{"formula": "ZrIr2Zn", "sg": "P4/mmm", "xc": "LDA", "mean atomic volume [Å³ per atom]": 14.8}
{"formula": "ZrAl2Si", "sg": "I-4m2", "xc": "PBEsol+SOC", "mean atomic volume [Å³ per atom]": 16.2}
{"formula": "InGaAl2Sb4", "sg": "P-42m", "xc": "PET-OMat-S+D3(BJ) (machine-learned potential)", "mean atomic volume [Å³ per atom]": 30.4}
{"formula": "Ti4AlGe", "sg": "I422", "xc": "SCAN+rVV10", "mean atomic volume [Å³ per atom]": 16.4}
{"formula": "FeBe3", "sg": "P4/mmm", "xc": "MACE-MPA-0 (machine-learned potential)", "remark": "not the ground state", "mean atomic volume [Å³ per atom]": 8.1}
{"formula": "NbVWSi6", "sg": "Fmm2", "xc": "r²SCAN", "mean atomic volume [Å³ per atom]": 13.6}
{"formula": "Ca2PdNiZn", "sg": "Imm2", "case": "+3% equibiaxial strain in (001)", "xc": "vdW-DF3-opt1", "mean atomic volume [Å³ per atom]": 20.1}
{"formula": "CaTlO6Br", "sg": "P312", "xc": "r²SCAN", "mean atomic volume [Å³ per atom]": 13.4}
{"formula": "In4NAs3", "sg": "Amm2", "xc": "r²SCAN", "mean atomic volume [Å³ per atom]": 24.8}
{"formula": "disilver sulfide", "sg": "Cmcm", "xc": "PET-MAD-S 1.6 (machine-learned potential)", "mean atomic volume [Å³ per atom]": 20.3, "lab value": "Ag2S (P21/c): volume = 18.93 Å³/atom (diffraction)"}
{"formula": "Rb4AuHCl2", "sg": "P2/m", "xc": "HSE", "mean atomic volume [Å³ per atom]": 37.4}
{"formula": "zirconium orthogermanate", "sg": "Cmmm", "case": "under 2 GPa pressure", "xc": "vdW-DF-cx", "mean atomic volume [Å³ per atom]": 11.3, "lab value": "ZrGeO4 (I41/a) at ambient pressure: volume = 10.41 Å³/atom (diffraction)"}
{"formula": "nitrate of potash", "sg": "R3m", "xc": "GGA-PBEsol", "mean atomic volume [Å³ per atom]": 15.2, "lab value": "volume = 15.92 Å³/atom (diffraction)"}
{"formula": "V2Os3", "sg": "I4/mmm", "xc": "PET-OMat-S (machine-learned potential)", "mean atomic volume [Å³ per atom]": 14.1}
{"formula": "Cd3TeS2", "sg": "C2", "xc": "PET-OMat-S (machine-learned potential)", "mean atomic volume [Å³ per atom]": 25.9}
{"formula": "Ca2ZnO2Br2", "sg": "C2/m", "xc": "MACE-MPA-0 (machine-learned potential)", "mean atomic volume [Å³ per atom]": 19.8}
{"formula": "CsRbLi2Hg2Te4", "sg": "Cmm2", "xc": "GGA-PBEsol", "mean atomic volume [Å³ per atom]": 34.1}
{"formula": "AgTlSSe", "sg": "I2_12_12_1", "xc": "GGA-PBEsol", "mean atomic volume [Å³ per atom]": 26.5}
{"formula": "Hf3VP4", "sg": "P3m1", "xc": "GGA-PBEsol", "mean atomic volume [Å³ per atom]": 16.5}
{"formula": "LaMgAuAg", "sg": "R3m", "xc": "HSE", "mean atomic volume [Å³ per atom]": 23.9}
{"formula": "AlB2N3", "sg": "P63mc", "case": "at 8 GPa", "xc": "GGA-PBEsol", "mean atomic volume [Å³ per atom]": 7.2}
{"formula": "Ru5Rh3", "sg": "Amm2", "xc": "MACE-MPA-0 (machine-learned potential)", "mean atomic volume [Å³ per atom]": 13.9}
{"formula": "Ba2BiSbO6", "sg": "C2/m", "xc": "r²SCAN+D4", "mean atomic volume [Å³ per atom]": 15.6, "lab value": "volume = 15.54 Å³/atom (diffraction)"}
{"formula": "Ca2LaInN", "sg": "P4/mmm", "xc": "MS0", "mean atomic volume [Å³ per atom]": 25.2}
{"formula": "Sc3CuNi2", "sg": "P4/mmm", "xc": "GGA-PBEsol", "mean atomic volume [Å³ per atom]": 15.7}
{"formula": "Mo2IrRh", "sg": "P4/mmm", "case": "+0.8% equibiaxial strain in (001)", "xc": "r²SCAN-L", "mean atomic volume [Å³ per atom]": 15.0}
{"formula": "CoNi", "sg": "R-3m", "xc": "CHGNet 0.3.0 (machine-learned potential)", "mean atomic volume [Å³ per atom]": 10.8}
{"formula": "B3AlNSb3", "sg": "R3m", "xc": "TM", "mean atomic volume [Å³ per atom]": 16.6}
{"formula": "Be4Se3O", "sg": "Amm2", "xc": "r²SCAN", "mean atomic volume [Å³ per atom]": 14.9}
{"formula": "MgZn3S2Se2", "sg": "R3m", "case": "+0.5% uniaxial strain along [0001]", "xc": "LDA", "mean atomic volume [Å³ per atom]": 21.0}
{"formula": "chalcopyrite BeGeAs2", "xc": "PBEsol+D3(BJ)", "mean atomic volume [Å³ per atom]": 19.1}
{"formula": "bct Si", "sg": "I4/mmm", "case": "at 6 GPa", "xc": "HSE", "mean atomic volume [Å³ per atom]": 20.0, "lab value": "Si (Fd-3m) at ambient pressure: volume = 20.02 Å³/atom (298 K, diffraction)"}